DFT results

At the DFT-PBE level, monoclinic H7Hf2OZr2 [Pm, No. 6] (2 + 2 superlattice) shows a ρ of 8.286 g/cm³, a mean nearest-neighbour distance of 2.074 Å, a lattice parameter a of 4.833 Å, a cell parameter along the b axis of 6.832 Å, a c-axis lattice parameter of 6.828 Å and an angle between the a and c axes of the conventional cell of 90.05 °.
At the DFT-PBEsol level, tetragonal BCo2FeSn [P4/mmm, No. 123] shows a net spin moment of 0.26 Bohr magnetons per atom.
According to DFT (LDA), InScGaAlO6 [R3] (1 + 1 superlattice) has an incompressibility of 216 GPa.
At the DFT-PBEsol level, trigonal AlGa4InP6 [P3m1, No. 156] (2 + 2 superlattice) shows a CBM effective mass of 0.42 m_e.
In experiments on AlAs (F-43m), the Vickers hardness is 5 GPa (zincblende), the longitudinal speed of sound is 5.7 km/s (approximate, derived from GaAs/AlAs superlattice line frequencies with elastic model, along growth axis, Raman folded acoustic phonons) and the Debye temperature is 400 K (sphalerite). At the SevenNet-0 (machine-learned potential) level, cubic AlAs shows an empirical Vickers hardness estimate of 5.289 GPa, a polycrystalline P-wave velocity of 5.668 km s⁻¹, a polycrystalline shear wave velocity of 3.119 km s⁻¹ and a Debye temperature from elastic constants of 361.4 K.
According to SCAN, tetragonal ordered PbGe0.5Si0.5 [P-4m2, No. 115] has a calculated bandgap of 0.00 eV.
At the AM05 level, silver subfluoride (Ag2F) [P-3m1] shows a density of states N(E) averaged over approximately E_F ± 0.4 eV of 0.125 states/eV per atom.
At the DFT-PBE level, trigonal CNNbTa [P3m1, No. 156] (2 + 2 superlattice) shows an enthalpy of formation of -0.94 eV/atom.
According to MACE-MPA-0 (machine-learned potential), tetragonal NiPdPt2Si2 [P-4m2, No. 115] (1 + 1 superlattice) has a V/N of 14.9 A^3/atom.
According to MACE-MPA-0+D3(BJ) (machine-learned potential), NaLiTaNbO6 [R3] (2 + 2 superlattice) has an enthalpy of formation of -2.75 eV/atom.
When Bi2CaMg2 (P-3m1) is measured, the volume is 29.76 Å³/atom (diffraction). At the PET-OMat-S (machine-learned potential) level, trigonal Bi2CaMg2 [P-3m1, No. 164] shows a V/N of 30.9 A^3/atom.
According to PET-OMat-S (machine-learned potential), Pd4SnPbGe2 [Pm] (1 + 1 superlattice) has a Debye temperature from elastic constants of 231.5 K.
At the DFT-PBEsol level, ZrTiSi2 [Pmn21] shows a density of states N(E) averaged over approximately E_F ± 0.4 eV of 0.367 states/eV per atom.
At the MACE-MPA-0 (machine-learned potential) level, monoclinic CNNbV [Pm, No. 6] shows an incompressibility of 315 GPa.
According to MACE-MPA-0 (machine-learned potential), rhombohedral As2FeGaO6 [R3m, No. 160] (remark: not the ground state) has a V/N of 13.6 A^3/atom.
At the LAK level, rhombohedral C2TaV [R-3m, No. 166] shows a density of states N(E) averaged over approximately E_F ± 0.4 eV of 0.403 states/eV per atom.
According to DFT-PBE, monoclinic As2MoNb [P21/m, No. 11] has a lattice parameter a of 6.124 Å, a cell parameter along the b axis of 3.456 Å, a c-axis lattice parameter of 6.529 Å, a ρ of 8.140 g/cm³, a mean nearest-neighbour distance of 2.555 Å and an angle between the a and c axes of the conventional cell of 90.67 °.
According to vdW-DF-cx, an ultrathin sheet of GaS (two layers, parallel, S over Ga) has an ionisation energy of 6.06 eV.
At the rev-vdW-DF2 level, an ultrathin sheet of Cl2Pb (two layers, parallel, Cl over a deeper Cl) shows an ionisation energy of 7.41 eV.
At the DFT-PBEsol level, tetragonal CrV [P4/nmm, No. 129] (2 + 2 superlattice) shows a c-axis resistivity–mean free path product of 6.116 10⁻¹⁶ Ω m².
At the rev-vdW-DF2 level, a sheet of GeBiSbS4 (two layers, turned 180°, S over Ge) shows an interlayer binding energy of the bilayer of 0.316 J/m^2.
According to DFT-PBEsol, tetragonal Cd2MgO4Zn [P-4m2, No. 115] (1 + 1 superlattice) has a CBM effective mass of 0.11 m_e.
According to PBE+D3(BJ), an ultrathin sheet of CuI (two layers, parallel, I over I) has an ionisation energy of 4.69 eV.
According to AM05, CsSnClIBr [Pmmm] (1 + 1 superlattice) has a V/N of 39.9 A^3/atom.